The (110) surface plane of Li₂ClBr [P4/mmm, #123] (5.3 Å thick) was studied in DFT-PBE, where its calculated band gap E_g equals 5.30 eV.
AuAgIn [R3m] was studied in DFT-PBEsol, where its calculated band gap E_g equals 0.00 eV.
The (100) surface plane of GeSiO₄ [P2₁, #4] (13.2 Å thick) was studied in HSE06@PBE, where its calculated band gap E_g equals 3.20 eV.
2H-TaS₂ [P6₃/mmc, #194] was studied in rVV10, where its calculated band gap E_g equals 0.00 eV.
Within HSE06@PBE, Al₂GaAs₃ [I-4m2, #119] is found to have a calculated band gap E_g of 2.04 eV.
The (110) surface of zinc-blende InP [F-43m] (6.2 Å film) was studied in PBE+D4, where its calculated band gap E_g equals 0.62 eV. As measured, bulk InP (sphalerite, F-43m) has a band gap of 1.35 eV (at Γ).
Within HSE06@PBE, GaInSe₂ [P6₃mc, #186] is found to have a calculated band gap E_g of 1.06 eV.
cubic SrSi₂ was studied in LAK (remark: doubtful: so small a gap may close between the k-points), where its calculated band gap E_g equals 0.05 eV. In experiments on it, the band gap is 0.04 eV (polycrystal, electrical transport).
The (110) surface plane of zinc-blende SiGe (3.9 Å thick hydrogen-passivated film) was studied in HSE06@PBE, where its calculated band gap E_g equals 2.86 eV. Experimentally, Si0.5Ge0.5 (alloy, amorphous) has an optical gap of 1.45 eV (film, hydrogenated a-Si,Ge:H, about 50 at.% Ge, glow discharge, Tauc plot).
Ga₃In₃As₅Sb [Pm, #6] was studied in MS2, where its calculated band gap E_g equals 0.00 eV.
Within PBE+D3(BJ), Li₃PSeS₃ [Cm, #8] is found to have a calculated band gap E_g of 2.45 eV.
A two-dimensional crystal of ZnMgSn₆O₈ was studied in DFT-PBE, where its calculated band gap E_g equals 2.65 eV.
A two-dimensional crystal of ReMoS₄ [Pmma, #51] (layer number N = 1) was studied in rev-vdW-DF2, where its calculated band gap E_g equals 0.00 eV.
Within HSE06@PBE, a sheet of 10H-PbI2 [P3m1] (3 layers) is found to have a calculated band gap E_g of 3.01 eV. Measurements on PbI2 (R-3m) find a band gap of 2.8 eV (film, 2 layers, scanning tunnelling spectroscopy).
Within PBE+D3(BJ), a two-dimensional crystal of 3R-WS₂ [R3m, #160] (3 monolayers) is found to have a calculated band gap E_g of 1.13 eV. Experimentally, WS2 (R3m) has an optical gap of 2.02 eV (film, 1 layer, photoluminescence band centre).
Within HSE06@PBE, a sheet of 2H-WTe2 [P63/mmc] (2 layers) is found to have a calculated band gap E_g of 1.34 eV. In experiments on WTe2 (1T', 6-layer polytype), the band gap is 0.06 eV (quantum spin Hall monolayer on bilayer graphene/6H-SiC, scanning tunneling spectroscopy).